Calculated properties

GGA-PBEsol predicts that β-ZrSi in Cmcm has a mean atomic volume of 17.3 Å^3/atom. When it is measured, the volume is 17.49 Å³/atom (diffraction).
mBJ predicts that beryllium telluride in P42/mnm has a median ħω of optical transitions of 5.736 eV.
HSE06 hybrid DFT predicts that ordered AlP0.25As0.75 in P-4m2 has a calculated direct band gap of 2.105 eV.
HSE06 hybrid DFT gives ErWO4 in Cmmm a mean atomic volume of 12.8 Å^3/atom.
r2SCAN meta-GGA gives SnGeSi4 in I-4m2 ((001) biaxial strain, ε = -2.25%) an out-of-plane strain normal to (001) of 1.667 %.
HSE12s gives Ga4P3As in R-3m a mean atomic volume of 17.3 Å^3/atom.
AFQMC predicts that silver arsenide in Pm-3m has a cohesive energy of 2.480 eV/atom.
HSE06 hybrid DFT predicts that Y3GaN in Pm-3m (-0.8% [001] uniaxial strain) has a calculated band gap Eg of 0.00 eV.
HSE06 hybrid DFT predicts that alpha-WSnO4 (+2.25% biaxial strain parallel to (100), zero out-of-plane strain) has a strain energy Es of 8.198 meV/atom and an average in-plane normal stress (+ tensile, − compressive) of 4.037 GPa.
MS0 predicts that eta-AuSn4 in Ccce has a density of states within about 0.2 eV of the Fermi energy of 0.420 states/eV per atom.
DFT-LDA gives BaMgAu2Si2 in P-3m1 (remark: doubtful: it includes the strain energy of another functional's geometry) a formation energy from the elements of -0.55 eV/atom.
AFQMC gives Ba3BeN2O in P4/mmm a cohesive energy of 4.460 eV/atom.
PBEsol+DMFT predicts that Rb2PdF5 in P4/mmm (at 7.5 GPa) has a max. long-lived d moment (PM state) of 0.781 μ_B and a maximum short-time (τ = 0) d-shell moment of 1.150 μ_B.
GGA-PBEsol gives ThO2 in Fm-3m a mean atomic volume of 14.3 Å^3/atom. In the lab, it shows a volume of 14.57 Å³/atom (diffraction).
DFT-LDA predicts that ZrSn2Se4Te2 in P3m1 (+1.5% biaxial strain parallel to (0001), zero out-of-plane strain) has a calculated band gap Eg of 0.00 eV.
r2SCAN meta-GGA predicts that Ba3B2Ti3O12 in P-62m has a mean atomic volume of 12.8 Å^3/atom. Experimentally, it has a volume of 13.03 Å³/atom (diffraction).
PBEsol+DMFT predicts that MoPt2-type VPt2 in Immm has a max. long-lived d moment (PM state) of 0.299 μ_B, a maximum short-time (τ = 0) d-shell moment of 1.912 μ_B and a quasiparticle mass enhancement factor m*/mb of 1.266.
GGA-PBEsol predicts that ordered CaLaAl0.5Ga1.5Si2 in Cm has a polycrystalline longitudinal sound velocity of 5.434 km s⁻¹, a polycrystalline shear wave velocity of 3.325 km s⁻¹ and a θD from elastic constants of 393.4 K.
r2SCAN meta-GGA gives LiNbO3-type ZnSnO3 in R3c (+4.5% uniaxial strain along [1-100], other dimensions held) a mean NN distance of 2.025 Å, a minimum first-shell coordination distance d_min of Sn of 2.050 Å and a maximum first-shell bond length around tin of 2.151 Å.
HSE06 hybrid DFT predicts that CsI2Cl in R-3m has a mixing energy relative to CsCl3 and CsI3 in the R-3m structure of 122.6 meV/atom.
TM predicts that Sc4CSe3 in Cmmm has a density of states within about 0.2 eV of the Fermi energy of 0.365 states/eV per atom.
r2SCAN+SOC predicts that Al2InGaNSb3 in Amm2 has a calculated direct band gap of 0.530 eV.
PET-OMAD-S (machine-learned potential) gives HfZr3Ga4Sb4 in I4mm a maximum zone-centre phonon frequency ω_max of the modelled cell of 217.5 1/cm.
r2SCAN+D3(BJ)-ATM gives Au2HgSiS3Te in Cm (remark: doubtful: it relaxed to a cell whose proportions differ from the given one's by over 8%) a formation energy from the elements of -0.24 eV/atom.
HSE06 hybrid DFT predicts that SrRu2Ge2 in I4/mmm has a mean atomic volume of 19.2 Å^3/atom.
PET-MAD-S 1.6 (machine-learned potential) predicts that CsNaMg2AsP in Imm2 has a polycrystalline shear wave velocity of 2.114 km s⁻¹ and a θD from elastic constants of 230.5 K.
r2SCAN meta-GGA gives Rb2CaCl2I2 in I4/mmm ((001) biaxial strain, ε = +2%) a strain energy Es of 4.426 meV/atom and an average in-plane normal stress (+ tensile, − compressive) of 0.877 GPa.
SevenNet-l3i5 (machine-learned potential) predicts that LaAlCN2O2 in P3m1 has a formation energy from the elements of -1.56 eV/atom.
r2SCAN meta-GGA predicts that FrLaS2 in P63/mmc has a formation energy from the elements of -2.15 eV/atom.
r2SCAN+SOC predicts that NbPt3 in Pm-3m ((001) biaxial strain, ε = +1%) has a mean atomic volume of 15.8 Å^3/atom. In the lab, unstrained NbPt3 (P21/m) shows a volume of 15.35 Å³/atom (diffraction).
SOGGA gives NiAu8 in I4/mmm a mean atomic volume of 16.0 Å^3/atom.
AM05 predicts that Sr2BaAl in P4mm (remark: without LO-TO splitting) has an ω_max(Γ) of 187 1/cm.